Simulation summary

formula, symmetry, case, functional, cell volume per atom [Å^3/atom], measured
CaMgAu2, P4/mmm, -, MACE-MPA-0 (machine-learned potential), 21.0, -
BePbSb2, I-42d, +2% (100) biaxial strain, r2SCAN-L, 30.1, -
PtCuTe4, P2/m, -, vdW-DF2, 29.4, -
Mo2WB6, R-3m, -, HISS, 8.6, -
fct FePt, -, [100] axis strained uniaxially by +2%, r2SCAN-L, 14.1, unstrained FePt (P4/mmm): volume 13.80 Å³/atom (diffraction)
Pt3Pd6TlCd2, C2/m, -, GGA-PBEsol, 15.8, -
In2SeBr4, I4/mmm, -, GGA-PBEsol, 32.7, -
HgZnS2, I-42d, -, HSE, 22.7, -
MoNiAl2, Fm-3m, +2% (001) biaxial strain, BEEF-vdW, 14.1, -
Ba2Nb2O7, C2/m, -, r²SCAN, 20.4, -
ScInAl2N4, R-3m, at 10 GPa, SCAN, 9.7, -
LuInGa, P-6m2, -, GGA-PBEsol, 21.0, -
Pt3RhCu2Al6, I4mm, +1% (001) biaxial strain, r2SCAN+D3(BJ), 13.6, -
VHf2S2Se4, C2, -, r2SCAN+rVV10, 22.8, -
GaPSe4, P-42c, at 1.5 GPa, PBEsol+D3(BJ), 23.7, -
BaZrS3, Cmmm, -, HSE, 25.4, -